Relaxed structures from a DFT study of interstitial Li in InSe (R3m)

They can include metastable forms and reference structures, such as a clean host or a free molecule. Learned potentials proposed many of the starting structures, and made any amorphous part.

A periodic cell (In24LiSe24, charge +1), relaxed in r2SCAN+rVV10:
49
Lattice="-8.0384 2.3205 -8.4174 -2.0096 -8.1217 -8.4174 -10.048 1.1602 8.4174" pbc="T T T"
In -10.031 -5.805 -14.119
Se -10.064 -3.478 -12.852
Se -10.088 -5.819 -9.799
Se -6.038 -5.838 -9.815
Se -8.068 -2.32 -9.819
Se -12.123 -2.293 -9.673
In -8.058 -4.657 -8.576
In -16.066 -4.668 -8.478
In -12.075 -4.668 -8.472
In -10.029 -1.141 -8.506
In -14.057 -1.167 -8.212
In -8.07 -4.67 -5.805
In -3.988 -4.659 -5.796
In -6.011 -1.123 -5.807
In -16.072 -4.646 -5.684
In -12.051 -4.635 -5.68
In -10.084 -1.136 -5.709
In -14.066 -1.159 -5.455
Se -6.025 -5.763 -4.497
Se -7.995 -2.338 -4.525
Se -4.039 -2.339 -4.497
Se -14.058 -5.803 -4.407
Se -10.023 -5.789 -4.428
Se -6.022 1.13 -4.429
Se -10.028 1.161 -4.405
Se -16.125 -2.357 -4.343
Se -11.992 -2.346 -4.34
Se -14.059 1.227 -4.343
Li -6.079 -3.445 -2.944
Se -12.021 -4.656 -1.372
Se -14.064 -1.165 -1.403
Se -10.058 -1.169 -1.355
Se -1.994 -1.153 -1.359
Se -12.06 2.312 -1.353
Se -16.065 2.356 -1.385
Se -7.966 -4.599 -1.241
Se -6.036 -1.234 -1.236
In -14.067 -3.498 -0.155
In -16.085 0.01 -0.167
In -10.063 -3.465 -0.051
In -12.079 -0.015 -0.09
In -8.085 0.004 -0.06
In -3.986 0 -0.074
In -10.044 -3.478 2.739
In -12.017 0.021 2.709
In -8.034 0.005 2.734
In -4.009 -0.04 2.723
Se -10.043 -1.156 4.013
In -10.028 1.162 8.346

A periodic cell (In24LiSe24, charge -1), relaxed in r2SCAN+rVV10:
49
Lattice="-8.0384 2.3205 -8.4174 -2.0096 -8.1217 -8.4174 -10.048 1.1602 8.4174" pbc="T T T"
In -10.009 -5.759 -13.996
Se -9.644 -3.741 -12.35
Se -6.166 -5.917 -10.004
Se -12.103 -2.314 -9.764
Se -10.156 -5.861 -9.721
Se -8.029 -2.31 -9.7
In -8.023 -4.726 -8.578
In -12.101 -4.618 -8.456
In -10.082 -1.159 -8.497
In -2.109 -7.978 -8.382
In -16.14 -4.62 -8.414
In -4.556 -4.339 -8.414
Li -5.717 -3.648 -5.927
In -8.165 -4.876 -5.777
In -5.921 -0.939 -5.768
In -3.296 -4.842 -5.738
In -12.078 -4.63 -5.677
In -9.989 -1.185 -5.728
In -13.967 -1.122 -5.684
In -16.057 -4.618 -5.623
In -18.059 -1.255 -5.545
Se -5.925 -5.77 -4.575
Se -7.906 -2.42 -4.639
Se -4.048 -2.332 -4.463
Se -14.011 1.222 -4.456
Se -14.048 -5.836 -4.413
Se -10.124 -5.838 -4.357
Se -15.913 -2.295 -4.373
Se -11.974 -2.315 -4.402
Se -10.058 1.126 -4.438
Se -5.991 1.183 -4.306
Se -14.062 -0.969 -1.555
Se -10.097 -1.213 -1.267
Se -6.118 -1.2 -1.337
Se -1.994 -1.152 -1.311
Se -12.112 2.383 -1.294
Se -16.175 2.454 -1.277
Se -8.147 -4.616 -1.238
Se -12.322 -4.492 -1.158
In -4.073 0.009 -0.159
In -12.13 0.009 -0.092
In -16.026 0.05 -0.134
In -6.074 -3.49 -0.044
In -8.1 -0.037 -0.015
In -10.219 -3.505 0.067
In -3.971 0.029 2.628
In -12.082 -0.037 2.704
In -8.075 -0.041 2.761
Se -10.078 -1.184 4.037

A periodic cell (In24LiSe24, atomic moments summing to 0.5 μB), relaxed in r2SCAN+rVV10:
49
Lattice="-8.0384 2.3205 -8.4174 -2.0096 -8.1217 -8.4174 -10.048 1.1602 8.4174" pbc="T T T"
In -10.023 -5.793 -14.043
Se -9.805 -3.635 -12.523
Se -6.095 -5.868 -9.862
Se -12.091 -2.314 -9.754
Se -10.111 -5.834 -9.727
Se -8.038 -2.317 -9.721
In -8.036 -4.685 -8.535
In -12.083 -4.622 -8.457
In -4.246 -4.503 -8.472
In -10.076 -1.161 -8.487
In -2.059 -8.061 -8.43
In -16.112 -4.629 -8.44
Li -5.863 -3.586 -6.01
In -8.248 -4.821 -5.734
In -3.551 -4.825 -5.692
In -12.101 -4.636 -5.668
In -10.021 -1.173 -5.707
In -13.997 -1.123 -5.675
In -5.982 -0.904 -5.727
In -16.059 -4.603 -5.648
In -18.054 -1.213 -5.603
Se -5.967 -5.737 -4.57
Se -7.944 -2.384 -4.571
Se -4.061 -2.364 -4.516
Se -14.081 -5.826 -4.395
Se -15.97 -2.29 -4.377
Se -12.006 -2.318 -4.394
Se -10.05 1.144 -4.415
Se -14.031 1.203 -4.41
Se -10.152 -5.853 -4.327
Se -5.995 1.233 -4.291
Se -14.043 -1.056 -1.439
Se -8.098 -4.626 -1.272
Se -10.066 -1.188 -1.296
Se -6.079 -1.18 -1.338
Se -2.002 -1.16 -1.323
Se -16.124 2.379 -1.3
Se -12.084 2.366 -1.312
Se -12.182 -4.573 -1.247
In -16.047 0.013 -0.102
In -12.071 0.026 -0.075
In -4.05 -0.018 -0.104
In -10.135 -3.489 0.014
In -6.056 -3.478 -0.044
In -8.067 -0.022 -0.026
In -12.064 -0.012 2.714
In -3.995 0.012 2.683
In -8.068 -0.042 2.763
Se -10.08 -1.185 4.036

A periodic cell (In24LiSe24, charge +1), relaxed in r2SCAN+rVV10 with forces of up to 0.24 eV/Å left:
49
Lattice="-8.0384 2.3205 -8.4174 -2.0096 -8.1217 -8.4174 -10.048 1.1602 8.4174" pbc="T T T"
In -10.006 -5.783 -14.097
Se -9.971 -3.45 -12.851
Se -10.019 -5.756 -9.751
Se -6.016 -5.778 -9.75
Se -12.006 -2.321 -9.757
Se -7.986 -2.298 -9.53
In -16.041 -4.649 -8.516
In -12.026 -4.622 -8.455
In -8.011 -4.707 -8.402
In -10.087 -1.104 -8.417
In -5.972 -1.12 -8.221
In -13.973 -1.118 -5.778
In -16.052 -4.715 -5.728
In -12.031 -4.612 -5.67
In -3.978 -4.627 -5.667
In -8.007 -4.648 -5.619
In -10.034 -1.132 -5.633
In -5.994 -1.147 -5.465
Se -16.035 -2.292 -4.58
Se -14.034 1.174 -4.459
Se -14.037 -5.803 -4.413
Se -10.041 -5.808 -4.39
Se -5.969 -5.795 -4.383
Se -12.055 -2.295 -4.389
Se -10.004 1.201 -4.393
Se -8.051 -2.328 -4.344
Se -3.932 -2.336 -4.336
Se -5.989 1.233 -4.342
Li -16.461 -0.399 -2.958
Se -12.086 -4.654 -1.384
Se -8.004 -4.662 -1.374
Se -10.042 -1.127 -1.387
Se -6 -1.128 -1.373
Se -1.989 -1.157 -1.335
Se -14.117 -1.132 -1.263
Se -16.075 2.26 -1.275
Se -12.01 2.329 -1.339
In -10.05 -3.482 -0.201
In -12.057 -6.948 -0.054
In -5.996 -3.46 -0.133
In -12.027 0.017 -0.079
In -8.023 0.021 -0.119
In -4.001 0.016 -0.075
In -14.058 -3.493 -0.042
In -10.062 -3.49 2.563
In -12.065 0.011 2.718
In -3.956 0.034 2.72
In -7.981 0.053 2.662
Se -9.974 -1.185 3.905

A periodic cell (In24LiSe24, charge +1), relaxed in r2SCAN+rVV10 with forces of up to 0.25 eV/Å left:
49
Lattice="-8.0384 2.3205 -8.4174 -2.0096 -8.1217 -8.4174 -10.048 1.1602 8.4174" pbc="T T T"
In -10.037 -5.82 -14.058
Se -9.982 -3.541 -12.7
Se -9.996 -5.84 -9.717
Se -12.055 -2.352 -9.741
Se -8.044 -2.354 -9.694
Se -5.946 -5.804 -9.618
In -16.09 -4.667 -8.475
In -12.047 -4.693 -8.514
In -8.027 -4.658 -8.405
In -10.068 -1.202 -8.436
In -6.064 -1.195 -8.408
In -8.03 2.277 -8.437
In -3.998 -4.704 -8.163
In -16.113 -4.688 -5.702
In -12.029 -4.699 -5.735
In -14.07 -1.16 -5.715
In -8.042 -4.665 -5.615
In -10.029 -1.172 -5.637
In -6.039 -1.188 -5.62
In -12.067 2.284 -5.612
In -4.015 -4.694 -5.406
Se -14.064 -5.804 -4.423
Se -10.063 -5.822 -4.363
Se -16.05 -2.367 -4.409
Se -12.091 -2.383 -4.399
Se -10.035 1.135 -4.36
Se -6.021 1.136 -4.364
Se -6.078 -5.861 -4.289
Se -8.044 -2.347 -4.344
Se -4.027 -2.31 -4.301
Se -14.065 1.1 -4.347
Li -13.921 -3.438 -2.849
Se -8.062 -4.654 -1.3
Se -10.024 -1.171 -1.282
Se -6.019 -1.162 -1.292
Se -2.009 -1.189 -1.275
Se -16.082 2.269 -1.303
Se -12.075 2.266 -1.312
Se -12.076 -4.62 -1.231
Se -14.062 -1.269 -1.169
In -6.027 -3.506 -0.075
In -10.026 -3.461 0.012
In -12.023 -0.024 0
In -8.017 -0.015 0.008
In -4.012 -0.047 0.013
In -10.067 -3.475 2.81
In -12.06 -0.067 2.794
In -8.027 -0.029 2.8
Se -10.042 -1.171 4.094

A periodic cell (In64LiSe64, charge +1), relaxed in r2SCAN+rVV10:
129
Lattice="-16.0767 0 0 -8.0384 -13.9229 0 -8.0384 -4.641 16.8348" pbc="T T T"
In -16.115 -13.918 0.01
In -12.028 -13.921 0.007
In -20.111 -6.99 0.007
In -8.029 -6.993 0.008
In -10.072 -3.455 0.01
In -1.997 -3.457 0.007
In -6.028 -3.484 0.254
In -24.116 -13.921 2.778
In -20.098 -13.92 2.778
In -16.082 -13.921 2.8
In -12.054 -13.919 2.798
In -22.107 -10.441 2.778
In -18.088 -10.441 2.773
In -14.068 -10.439 2.782
In -10.046 -10.441 2.772
In -20.097 -6.963 2.797
In -16.077 -6.96 2.781
In -12.058 -6.959 2.781
In -8.038 -6.963 2.798
In -18.083 -3.476 2.797
In -14.068 -3.476 2.772
In -10.052 -3.475 2.8
In -6.032 -3.481 3.009
Se -20.097 -11.6 4.044
Se -16.082 -11.596 4.05
Se -12.055 -11.595 4.049
Se -8.04 -11.602 4.044
Se -18.084 -8.126 4.05
Se -10.052 -8.127 4.049
Se -16.07 -4.64 4.049
Se -12.066 -4.639 4.05
Se -14.069 -1.159 4.044
Se -14.067 -15.027 4.118
Se -14.068 -8.12 4.05
Se -6.029 -8.125 4.06
Se -20.048 -4.666 4.117
Se -8.09 -4.669 4.12
Se -10.054 -1.156 4.063
Se -2.007 -1.157 4.062
Se -24.115 -13.923 7.125
Se -20.097 -13.923 7.125
Se -16.083 -13.924 7.135
Se -12.052 -13.924 7.134
Se -18.11 -10.456 7.092
Se -14.066 -10.459 7.082
Se -10.027 -10.455 7.094
Se -22.107 -10.444 7.125
Se -20.101 -6.967 7.134
Se -16.091 -6.955 7.08
Se -12.045 -6.955 7.082
Se -8.035 -6.966 7.134
Se -18.085 -3.474 7.133
Se -14.067 -3.455 7.091
Se -10.051 -3.476 7.135
Se -6.03 -3.482 7.138
In -16.087 -9.29 8.308
In -12.047 -9.288 8.315
In -14.067 -5.789 8.309
In -22.106 -12.763 8.395
In -18.094 -12.759 8.395
In -14.067 -12.76 8.381
In -10.041 -12.759 8.395
In -20.097 -9.291 8.394
In -8.038 -9.291 8.395
In -18.083 -5.802 8.377
In -10.052 -5.804 8.381
In -6.029 -5.803 8.405
In -16.069 -2.317 8.394
In -12.065 -2.316 8.395
In -8.04 -2.32 8.406
In -4.019 -2.32 8.405
In -16.113 -9.305 11.082
In -12.022 -9.301 11.091
In -14.063 -5.756 11.084
In -28.135 -16.241 11.193
In -24.111 -16.238 11.182
In -20.099 -16.237 11.183
In -16.075 -16.243 11.193
In -26.119 -12.76 11.183
In -22.105 -12.761 11.183
In -18.091 -12.76 11.183
In -14.067 -12.805 11.172
In -24.112 -9.286 11.183
In -20.096 -9.285 11.182
In -22.106 -5.798 11.193
In -18.13 -5.774 11.168
In -10.011 -5.778 11.172
Se -18.07 -10.432 12.448
Se -14.069 -10.409 12.379
Se -10.063 -10.432 12.449
Se -16.05 -6.976 12.368
Se -12.086 -6.976 12.38
Se -14.067 -3.498 12.448
Se -24.114 -13.922 12.459
Se -20.096 -13.922 12.459
Se -16.079 -13.917 12.462
Se -12.055 -13.916 12.463
Se -22.104 -10.441 12.459
Se -20.093 -6.965 12.462
Se -8.042 -6.965 12.462
Se -18.08 -3.48 12.463
Se -10.054 -3.48 12.462
Se -6.028 -3.479 12.466
Li -14.113 -8.095 13.945
Se -28.138 -16.245 15.55
Se -14.071 -12.766 15.544
Se -22.109 -5.802 15.55
Se -18.093 -5.801 15.545
Se -10.048 -5.801 15.544
Se -24.113 -16.254 15.557
Se -20.105 -16.256 15.556
Se -16.08 -16.244 15.55
Se -26.134 -12.754 15.557
Se -22.109 -12.764 15.556
Se -18.083 -12.753 15.556
Se -24.131 -9.282 15.557
Se -20.087 -9.282 15.556
Se -12.12 -9.251 15.644
Se -16.022 -9.248 15.652
Se -14.074 -5.869 15.652
In -26.129 -15.084 16.82
In -22.108 -15.083 16.831
In -18.09 -15.084 16.819
In -14.07 -15.089 16.824
In -24.117 -11.604 16.83
In -20.1 -11.604 16.83
In -22.109 -8.123 16.82
In -20.105 -4.638 16.825
In -8.035 -4.638 16.824

A periodic cell (In24LiSe24, charge +1), relaxed in r2SCAN+rVV10:
49
Lattice="-8.0384 2.3205 -8.4174 -2.0096 -8.1217 -8.4174 -10.048 1.1602 8.4174" pbc="T T T"
In -10.036 -5.801 -14.019
Se -10.045 -3.474 -12.768
Se -6.064 -5.851 -9.72
Se -10.059 -5.793 -9.682
Se -8.084 -2.335 -9.737
Se -12.062 -2.294 -9.574
In -12.077 -4.698 -8.37
In -20.012 -4.603 -8.395
In -16.077 -4.647 -8.426
In -8.031 -4.637 -8.423
In -14.124 -1.195 -8.28
In -9.986 -1.197 -8.306
In -4.018 -4.79 -5.734
In -6.146 -1.099 -5.733
In -16.079 -4.656 -5.632
In -12.051 -4.622 -5.58
In -8.022 -4.629 -5.633
In -14.089 -1.174 -5.511
In -10.031 -1.171 -5.53
In -12.055 2.337 -5.526
Se -4.004 -2.323 -4.74
Se -14.066 -5.815 -4.349
Se -10.025 -5.786 -4.343
Se -6.017 -5.76 -4.317
Se -16.124 -2.353 -4.319
Se -12.05 -2.327 -4.28
Se -7.991 -2.332 -4.312
Se -6.02 1.14 -4.345
Se -14.07 1.167 -4.281
Se -10.02 1.169 -4.304
Li -4.063 -2.299 -2.305
Se -12.032 -4.661 -1.331
Se -8.019 -4.635 -1.263
Se -14.075 -1.174 -1.282
Se -10.014 -1.176 -1.325
Se -16.072 2.341 -1.33
Se -12.053 2.36 -1.322
Se -2.01 -1.167 -1.163
Se -6.034 -1.165 -1.139
In -14.071 -3.538 -0.083
In -16.118 0.011 -0.084
In -12.034 0.015 -0.097
In -10.05 -3.484 -0.018
In -8.121 0.039 0.053
In -4.014 0.042 0.12
In -11.926 0.072 2.674
In -10.051 -3.478 2.774
In -8.029 -0.002 2.845
Se -10.06 -1.164 4.073

A periodic cell (In24LiSe24, charge +1), relaxed in HSE06:
49
Lattice="-8.0384 2.3205 -8.4174 -2.0096 -8.1217 -8.4174 -10.048 1.1602 8.4174" pbc="T T T"
In -10.03 -5.804 -14.121
Se -10.063 -3.477 -12.876
Se -10.09 -5.82 -9.776
Se -6.04 -5.839 -9.791
Se -8.069 -2.32 -9.795
Se -12.124 -2.293 -9.65
In -8.06 -4.657 -8.574
In -16.069 -4.668 -8.475
In -12.076 -4.668 -8.47
In -10.031 -1.142 -8.503
In -14.059 -1.167 -8.209
In -8.069 -4.67 -5.807
In -3.987 -4.658 -5.798
In -6.009 -1.122 -5.809
In -16.071 -4.646 -5.686
In -12.05 -4.634 -5.682
In -10.083 -1.135 -5.711
In -14.064 -1.158 -5.457
Se -10.021 -5.788 -4.451
Se -6.023 -5.762 -4.521
Se -7.993 -2.337 -4.549
Se -4.037 -2.338 -4.52
Se -6.02 1.13 -4.453
Se -14.056 -5.803 -4.431
Se -16.123 -2.357 -4.367
Se -11.99 -2.345 -4.364
Se -14.057 1.228 -4.367
Se -10.026 1.161 -4.429
Li -6.079 -3.445 -2.944
Se -14.066 -1.166 -1.38
Se -16.066 2.355 -1.361
Se -12.023 -4.656 -1.349
Se -10.06 -1.169 -1.332
Se -1.995 -1.153 -1.335
Se -12.062 2.312 -1.329
Se -7.967 -4.599 -1.217
Se -6.037 -1.235 -1.213
In -14.068 -3.499 -0.153
In -16.086 0.009 -0.164
In -12.081 -0.016 -0.087
In -8.086 0.004 -0.058
In -3.988 -0.001 -0.071
In -10.065 -3.465 -0.048
In -10.043 -3.478 2.737
In -12.016 0.022 2.707
In -8.033 0.006 2.732
In -4.008 -0.039 2.72
Se -10.041 -1.155 3.989
In -10.029 1.161 8.348

A periodic cell (In24LiSe24, net moment 1 μB), relaxed in HSE06:
49
Lattice="-8.0384 2.3205 -8.4174 -2.0096 -8.1217 -8.4174 -10.048 1.1602 8.4174" pbc="T T T"
In -10.039 -5.813 -14.118
Se -10.072 -3.484 -12.877
Se -10.088 -5.817 -9.78
Se -6.039 -5.832 -9.805
Se -8.067 -2.315 -9.813
Se -12.121 -2.289 -9.662
In -8.056 -4.648 -8.583
In -16.065 -4.665 -8.477
In -12.071 -4.659 -8.471
In -10.027 -1.13 -8.509
In -14.049 -1.167 -8.214
In -8.069 -4.662 -5.802
In -3.99 -4.663 -5.803
In -6.017 -1.13 -5.808
In -16.07 -4.649 -5.675
In -12.059 -4.641 -5.671
In -10.079 -1.139 -5.699
In -14.081 -1.173 -5.451
Se -6.026 -5.752 -4.514
Se -7.992 -2.341 -4.528
Se -4.039 -2.345 -4.526
Se -6.027 1.124 -4.452
Se -14.062 -5.81 -4.412
Se -10.022 -5.789 -4.446
Se -11.999 -2.352 -4.356
Se -14.063 1.218 -4.366
Se -10.031 1.162 -4.416
Se -16.139 -2.366 -4.348
Li -6.068 -3.445 -2.943
Se -12.017 -4.654 -1.355
Se -14.062 -1.159 -1.393
Se -1.986 -1.144 -1.361
Se -16.061 2.358 -1.367
Se -10.055 -1.167 -1.332
Se -12.056 2.32 -1.334
Se -7.961 -4.596 -1.226
Se -6.03 -1.236 -1.22
In -14.068 -3.495 -0.169
In -16.089 0.007 -0.174
In -12.08 -0.01 -0.091
In -8.076 0.005 -0.06
In -3.976 0.001 -0.078
In -10.059 -3.468 -0.049
In -10.045 -3.478 2.749
In -12.016 0.021 2.713
In -8.042 0 2.742
In -4.009 -0.031 2.729
Se -10.05 -1.158 4.005
In -10.029 1.159 8.34

A periodic cell (In24LiSe24, charge -1), relaxed in HSE06:
49
Lattice="-8.0384 2.3205 -8.4174 -2.0096 -8.1217 -8.4174 -10.048 1.1602 8.4174" pbc="T T T"
In -10.005 -5.763 -14.002
Se -9.621 -3.744 -12.377
Se -6.175 -5.92 -9.99
Se -10.154 -5.855 -9.711
Se -12.089 -2.319 -9.744
Se -8.031 -2.316 -9.682
In -8.025 -4.729 -8.574
In -12.102 -4.624 -8.456
In -10.076 -1.153 -8.493
In -2.107 -7.975 -8.383
In -16.144 -4.619 -8.418
In -4.568 -4.33 -8.413
Li -5.711 -3.652 -5.924
In -8.16 -4.869 -5.776
In -5.918 -0.946 -5.772
In -3.289 -4.84 -5.738
In -12.08 -4.623 -5.676
In -9.989 -1.188 -5.724
In -13.98 -1.128 -5.688
In -16.052 -4.621 -5.63
In -18.043 -1.25 -5.55
Se -7.899 -2.417 -4.653
Se -5.933 -5.764 -4.584
Se -4.052 -2.328 -4.475
Se -10.061 1.13 -4.464
Se -14.002 1.208 -4.464
Se -14.046 -5.837 -4.429
Se -10.124 -5.847 -4.385
Se -15.918 -2.308 -4.381
Se -11.985 -2.305 -4.417
Se -5.987 1.184 -4.331
Se -14.064 -0.955 -1.542
Se -6.119 -1.196 -1.316
Se -1.991 -1.147 -1.296
Se -12.115 2.379 -1.276
Se -16.18 2.452 -1.262
Se -8.15 -4.611 -1.216
Se -10.098 -1.217 -1.242
Se -12.333 -4.493 -1.14
In -4.071 0.009 -0.157
In -12.13 0.01 -0.088
In -16.03 0.051 -0.134
In -6.068 -3.492 -0.049
In -8.102 -0.03 -0.015
In -10.231 -3.512 0.068
In -3.978 0.04 2.63
In -12.088 -0.039 2.704
In -8.065 -0.054 2.762
Se -10.079 -1.18 4.019

A periodic cell (In24LiSe24, net moment 1 μB), relaxed in HSE06:
49
Lattice="-8.0384 2.3205 -8.4174 -2.0096 -8.1217 -8.4174 -10.048 1.1602 8.4174" pbc="T T T"
In -10.027 -5.795 -14.047
Se -9.79 -3.634 -12.551
Se -6.099 -5.87 -9.843
Se -10.107 -5.826 -9.715
Se -12.08 -2.321 -9.733
Se -8.042 -2.323 -9.702
In -8.034 -4.687 -8.527
In -12.083 -4.627 -8.455
In -4.258 -4.496 -8.461
In -10.072 -1.156 -8.481
In -2.057 -8.054 -8.427
In -16.116 -4.627 -8.441
Li -5.863 -3.587 -6.01
In -8.241 -4.819 -5.732
In -3.552 -4.826 -5.692
In -16.052 -4.607 -5.654
In -12.1 -4.629 -5.67
In -10.018 -1.175 -5.707
In -14.006 -1.126 -5.68
In -5.974 -0.911 -5.733
In -18.044 -1.201 -5.61
Se -5.969 -5.731 -4.576
Se -7.935 -2.383 -4.589
Se -4.062 -2.367 -4.526
Se -10.152 -5.86 -4.354
Se -14.074 -5.831 -4.415
Se -15.976 -2.298 -4.393
Se -12.012 -2.309 -4.412
Se -10.055 1.143 -4.435
Se -14.025 1.199 -4.428
Se -5.994 1.235 -4.317
Se -14.048 -1.052 -1.421
Se -8.102 -4.622 -1.254
Se -10.062 -1.194 -1.271
Se -6.081 -1.18 -1.314
Se -1.998 -1.156 -1.304
Se -16.128 2.382 -1.284
Se -12.088 2.365 -1.294
Se -12.194 -4.574 -1.234
In -16.052 0.013 -0.102
In -12.07 0.024 -0.074
In -4.049 -0.019 -0.1
In -10.147 -3.499 0.013
In -6.052 -3.485 -0.045
In -8.067 -0.013 -0.025
In -12.07 -0.018 2.71
In -3.996 0.022 2.682
In -8.064 -0.051 2.76
Se -10.08 -1.175 4.022

A periodic cell (In24LiSe24, charge +1), relaxed in DD-RSH-CAM:
49
Lattice="-8.0384 2.3205 -8.4174 -2.0096 -8.1217 -8.4174 -10.048 1.1602 8.4174" pbc="T T T"
In -10.03 -5.804 -14.112
Se -10.063 -3.477 -12.865
Se -10.09 -5.82 -9.787
Se -6.04 -5.839 -9.802
Se -8.069 -2.32 -9.806
Se -12.124 -2.293 -9.661
In -8.06 -4.657 -8.583
In -16.069 -4.668 -8.484
In -12.076 -4.668 -8.479
In -10.031 -1.142 -8.512
In -14.059 -1.167 -8.219
In -8.069 -4.67 -5.797
In -3.987 -4.658 -5.788
In -6.009 -1.123 -5.8
In -16.07 -4.646 -5.677
In -12.05 -4.634 -5.673
In -10.083 -1.136 -5.701
In -14.064 -1.158 -5.448
Se -6.023 -5.763 -4.51
Se -7.993 -2.337 -4.539
Se -4.037 -2.338 -4.51
Se -14.056 -5.803 -4.42
Se -10.021 -5.788 -4.441
Se -16.122 -2.357 -4.357
Se -11.99 -2.345 -4.353
Se -6.02 1.13 -4.442
Se -14.057 1.227 -4.356
Se -10.026 1.161 -4.418
Li -6.079 -3.445 -2.944
Se -12.023 -4.656 -1.36
Se -14.066 -1.166 -1.391
Se -16.066 2.356 -1.372
Se -10.06 -1.169 -1.342
Se -1.996 -1.153 -1.346
Se -12.062 2.312 -1.34
Se -7.967 -4.599 -1.228
Se -6.037 -1.235 -1.224
In -14.068 -3.498 -0.162
In -16.086 0.009 -0.174
In -10.065 -3.465 -0.058
In -12.081 -0.015 -0.097
In -8.086 0.004 -0.067
In -3.988 -0.001 -0.08
In -10.043 -3.478 2.746
In -12.015 0.022 2.716
In -8.033 0.006 2.741
In -4.008 -0.039 2.73
Se -10.041 -1.156 3.999
In -10.029 1.161 8.339

A periodic cell (In24LiSe24, net moment 1 μB), relaxed in DD-RSH-CAM with forces of up to 0.13 eV/Å left:
49
Lattice="-8.0384 2.3205 -8.4174 -2.0096 -8.1217 -8.4174 -10.048 1.1602 8.4174" pbc="T T T"
In -10.066 -5.809 -14.106
Se -10.068 -3.476 -12.86
Se -10.054 -5.824 -9.78
Se -6.048 -5.841 -9.761
Se -12.125 -2.373 -9.834
Se -8.168 -2.263 -9.735
In -8.051 -4.612 -8.556
In -12.08 -4.677 -8.539
In -16.055 -4.635 -8.461
In -10.235 -1.01 -8.49
In -13.855 -1.103 -8.239
In -8.046 -4.651 -5.766
In -4.016 -4.674 -5.763
In -6.081 -1.157 -5.751
In -16.095 -4.639 -5.659
In -12.043 -4.612 -5.728
In -9.998 -1.118 -5.703
In -14.05 -1.189 -5.486
Se -10.042 -5.807 -4.485
Se -6.036 -5.768 -4.474
Se -4.033 -2.331 -4.513
Se -14.04 -5.782 -4.446
Se -7.941 -2.419 -4.38
Se -11.964 -2.345 -4.395
Se -6.048 1.129 -4.435
Se -14.061 1.198 -4.388
Se -10.054 1.181 -4.401
Se -16.141 -2.354 -4.343
Li -6.008 -3.505 -2.931
Se -1.949 -1.08 -1.456
Se -12.009 -4.63 -1.336
Se -14.113 -1.169 -1.339
Se -10.076 -1.167 -1.335
Se -6.035 -1.218 -1.327
Se -12.091 2.287 -1.341
Se -16.056 2.352 -1.327
Se -7.914 -4.578 -1.186
In -12.048 -6.95 -0.078
In -14.075 -3.515 -0.136
In -10.019 -3.466 -0.051
In -3.973 -0.091 -0.097
In -16.156 0.006 -0.126
In -12.098 -0.025 -0.08
In -8.056 -0.017 -0.1
In -10.049 -3.487 2.749
In -4.01 -0.07 2.693
In -12.023 0.025 2.723
In -8.019 -0.014 2.707
Se -10.031 -1.149 3.981

A periodic cell (In24LiSe24, charge -1), relaxed in DD-RSH-CAM:
49
Lattice="-8.0384 2.3205 -8.4174 -2.0096 -8.1217 -8.4174 -10.048 1.1602 8.4174" pbc="T T T"
In -10.006 -5.764 -13.993
Se -9.628 -3.74 -12.37
Se -6.17 -5.916 -9.996
Se -12.089 -2.319 -9.754
Se -10.151 -5.853 -9.718
Se -8.033 -2.314 -9.692
In -8.023 -4.725 -8.579
In -12.101 -4.624 -8.464
In -10.077 -1.152 -8.501
In -2.108 -7.975 -8.392
In -16.145 -4.619 -8.427
In -4.563 -4.333 -8.421
Li -5.713 -3.652 -5.928
In -8.162 -4.871 -5.766
In -5.919 -0.944 -5.763
In -3.291 -4.84 -5.731
In -12.079 -4.623 -5.666
In -9.988 -1.188 -5.716
In -13.98 -1.127 -5.679
In -16.052 -4.622 -5.621
In -18.043 -1.249 -5.542
Se -5.929 -5.76 -4.577
Se -7.897 -2.419 -4.645
Se -4.053 -2.334 -4.469
Se -10.061 1.129 -4.454
Se -14.002 1.21 -4.456
Se -14.046 -5.838 -4.42
Se -10.127 -5.848 -4.372
Se -15.917 -2.308 -4.372
Se -11.984 -2.305 -4.407
Se -5.987 1.186 -4.318
Se -14.064 -0.962 -1.547
Se -10.098 -1.217 -1.253
Se -6.119 -1.195 -1.325
Se -1.991 -1.146 -1.306
Se -16.181 2.449 -1.27
Se -12.115 2.379 -1.286
Se -8.151 -4.611 -1.227
Se -12.334 -4.493 -1.153
In -4.071 0.01 -0.166
In -6.069 -3.493 -0.058
In -16.031 0.048 -0.14
In -12.129 0.01 -0.097
In -8.102 -0.03 -0.023
In -10.232 -3.512 0.058
In -3.976 0.041 2.638
In -12.087 -0.04 2.713
In -8.066 -0.053 2.771
Se -10.079 -1.18 4.03

A periodic cell (In24LiSe24, net moment 1 μB), relaxed in DD-RSH-CAM:
49
Lattice="-8.0384 2.3205 -8.4174 -2.0096 -8.1217 -8.4174 -10.048 1.1602 8.4174" pbc="T T T"
In -10.027 -5.797 -14.038
Se -9.796 -3.631 -12.545
Se -6.095 -5.867 -9.85
Se -10.105 -5.825 -9.721
Se -12.08 -2.32 -9.744
Se -8.043 -2.32 -9.712
In -8.031 -4.683 -8.534
In -16.117 -4.627 -8.45
In -12.083 -4.627 -8.463
In -4.256 -4.497 -8.469
In -10.073 -1.156 -8.49
Li -5.865 -3.587 -6.011
In -8.242 -4.82 -5.722
In -3.553 -4.825 -5.686
In -12.1 -4.629 -5.661
In -10.017 -1.175 -5.698
In -14.006 -1.125 -5.671
In -5.975 -0.91 -5.724
In -16.053 -4.608 -5.645
In -18.044 -1.2 -5.602
Se -5.967 -5.729 -4.569
Se -7.934 -2.385 -4.581
Se -4.063 -2.371 -4.519
Se -14.074 -5.832 -4.406
Se -15.976 -2.298 -4.383
Se -12.011 -2.31 -4.402
Se -10.055 1.142 -4.425
Se -14.025 1.2 -4.419
Se -10.154 -5.861 -4.34
Se -5.994 1.236 -4.304
Se -14.047 -1.057 -1.429
Se -8.103 -4.622 -1.264
Se -10.062 -1.193 -1.282
Se -6.081 -1.18 -1.324
Se -1.998 -1.156 -1.315
Se -16.129 2.38 -1.292
Se -12.088 2.365 -1.304
Se -12.195 -4.574 -1.246
In -6.052 -3.484 -0.055
In -16.052 0.01 -0.109
In -12.07 0.024 -0.083
In -4.049 -0.019 -0.109
In -12.106 -6.894 -0.02
In -10.148 -3.498 0.003
In -8.067 -0.014 -0.033
In -12.07 -0.019 2.719
In -3.995 0.023 2.691
In -8.065 -0.05 2.769
Se -10.08 -1.176 4.033
